Simulation summary

We ran PBE on Cu1 La2 Si1 [P4/mmm] and found that its formation energy per atom is -0.34 eV per atom.
We ran MS2 on Mg1 O6 Sb2 [C2/m] (remark: doubtful: it includes the strain energy of another functional's geometry) and found that its formation energy per atom is -1.79 eV per atom. Measurements on Mg1 O6 Sb2 (P42/mnm) find a formation enthalpy of -1733 kJ/mol, or -1.996 eV per atom (at 298 K, from the Gibbs energy and entropy).
We ran r2SCAN on Ni2GaAs [Pmn21] and found that its formation energy per atom is -0.33 eV per atom.
We ran PBEsol+D3(BJ) on Cd3 Mg2 O6 Zn1 [Cm] (remark: doubtful: it includes the strain energy of another functional's geometry) and found that its formation energy per atom is -1.64 eV per atom.
When anatase HfO2 is calculated with AM05, the formation energy per atom is -3.55 eV per atom. Measurements on HfO2 (phase not stated) find a formation enthalpy of -1113 kJ/mol (298 K).
When As2 Ga5 In1 P1 Sb3 [Cm] is calculated with SevenNet-l3i5 (machine-learned potential), the formation energy per atom is -0.22 eV per atom.
When Al2 Ge1 Ni9 [P-3m1] is calculated with PBEsol, the formation energy per atom is -0.40 eV per atom.
We ran PET-OMAD-S (machine-learned potential) on Sb4S3Te3 [C2/m] and found that its formation energy per atom is -0.16 eV per atom.
We ran PBEsol on S2 W1 Zr1 [Pmm2] (remark: doubtful: it includes the strain energy of another functional's geometry) and found that its formation energy per atom is -0.91 eV per atom.
We ran PBE on a 2D sheet of orthorhombic GeS [Pnma] (1 layer thick) (remark: doubtful: it includes the strain energy of another functional's geometry) and found that its formation energy per atom is -0.24 eV per atom.
When Al8 Mo1 Ti3 [Imm2] is calculated with LDA (remark: doubtful: it includes the strain energy of another functional's geometry), the formation energy per atom is -0.39 eV per atom.
When a sheet of LiBiCl4 [C2/m] (1 layer) is calculated with PBE+D3 (remark: doubtful: it includes the strain energy of another functional's geometry), the formation energy per atom is -1.31 eV per atom.
When Co1 Ni1 Pd1 [P3m1] is calculated with PBEsol, the formation energy per atom is 0.08 eV per atom.
When Ge1 O8 Si1 Sn2 [C2] is calculated with PBEsol (remark: doubtful: it includes the strain energy of another functional's geometry), the formation energy per atom is -1.77 eV per atom.
When PdTa2Se5 [Cmcm] is calculated with optB86b-vdW (remark: doubtful: it includes the strain energy of another functional's geometry), the formation energy per atom is -0.68 eV per atom.
We ran PBE+D3(BJ) on a 2D sheet of Cd1 I2 [R3m] (1 layer thick) and found that its formation energy per atom is -0.79 eV per atom.
We ran PET-MAD-S 1.6 (machine-learned potential) on Li1 Sb1 Se2 [Cm] and found that its formation energy per atom is -0.71 eV per atom.
When Hf3ZrNb4N8 [P-6m2] is calculated with PET-MAD-S 1.6 (machine-learned potential), the formation energy per atom is -1.65 eV per atom.
When Nb1 S4 W1 [Cm] is calculated with MACE-MPA-0 (machine-learned potential) (remark: doubtful: it includes the strain energy of another functional's geometry), the formation energy per atom is -0.89 eV per atom.
When Hf5CP4 [I4/m] is calculated with PET-OMat-S (machine-learned potential), the formation energy per atom is -1.15 eV per atom.
We ran PET-OMat-S (machine-learned potential) on Au1 Cu1 Sb1 [Pmm2] and found that its formation energy per atom is 0.02 eV per atom.
We ran MACE-MPA-0 (machine-learned potential) on ScInGa2O6 [Cm] and found that its formation energy per atom is -2.37 eV per atom.
When a 2D sheet of Fe2 S1 Se1 [P4mm] (1 layer thick) is calculated with PET-OMat-S (machine-learned potential) (remark: doubtful: it includes the strain energy of another functional's geometry), the formation energy per atom is -0.40 eV per atom.
We ran PBE+D3 on a 2D sheet of Sb2 Se2 Te1 and found that its formation energy per atom is -0.11 eV per atom.